With GGA-PBEsol, we obtain for Li2Zn (Cmcm) a DOS within ~0.2 eV of EF of 0.394 states/eV per atom. Calculations on RbBaHgSb (No. 216) with r²SCAN yield a heat of formation of -0.8 eV atom⁻¹. With GFN1-xTB (tight binding), we obtain for B7NP6 (No. 146) a direction-averaged hole mass mh (harmonic mean) of 0.332 m_0, an isotropic shear modulus μ (Hill approximation) of 151.0 GPa, a Young's modulus (Voigt–Reuss–Hill average) of 355.1 GPa, a C11 of 396.2 GPa and a C12 of 82.06 GPa. With GGA-PBEsol, we obtain for VNi2Si2 (No. 139) a magnetic moment per atom of 0.2 μB per atom. Calculations on W2Nb2SSe7 (No. 156) with GFN1-xTB (tight binding) (remark: doubtful: it relaxed to a cell whose proportions differ from the given one's by over 8%; without LO-TO splitting) yield a highest optical phonon frequency at Γ of 331 cm^-1. With GGA-PBEsol, we obtain for NiAs-type AlAs (No. 194) a V/N of 18 Å^3/atom. In experiments on AlAs (F-43m), the volume is 22.67 Å³/atom (diffraction). With r²SCAN, we obtain for Nb3VCN2 (Immm) a DOS within ~0.2 eV of EF of 0.516 states/eV per atom. With r²SCAN, we obtain for Pt2Ni2CuRu3 (No. 69) (under biaxial strain of -1% in the (001) plane) (remark: without LO-TO splitting) a highest optical phonon frequency at Γ of 269 cm^-1. Calculations on NTe2O (No. 2) with rVV10 yield a heat of formation of 0.1 eV atom⁻¹. Calculations on BaScAgS2Se (Cmcm) with r2SCAN+D3(BJ)-ATM+SOC yield a V/N of 24 Å^3/atom. With GGA-PBEsol, we obtain for LiZn2GaS4 (No. 121) (at 15 GPa) a V/N of 16 Å^3/atom. With PET-OMat-S (machine-learned potential), we obtain for MgSnN2 (No. 141) a heat of formation of -0.3 eV atom⁻¹. Calculations on Ba3B2Hf3O12 (No. 189) with TASK (remark: doubtful) yield a direction-averaged hole mass mh (harmonic mean) of 2.654 m_0. Calculations on HfMnAuRh (No. 216) with PBEsol+DMFT yield a maximum long-time d-shell magnetic moment in the paramagnetic phase of 3.865 μ_B and an instantaneous d-shell moment (maximum over sites) of 3.962 μ_B. With r²SCAN, we obtain for Sc2S3 (No. 12) (ε_[010] = -2.25%, uniaxial) a softest optical mode frequency at q = 0 (negative if unstable) of 86.04 cm^-1, an average high-frequency dielectric constant of 7.224 and a directionally averaged long-wavelength refractive index of 2.688. With GGA-PBEsol, we obtain for Mg3Hf3NiPd5 (Cmm2) a softest optical mode frequency at q = 0 (negative if unstable) of 62.10 cm^-1.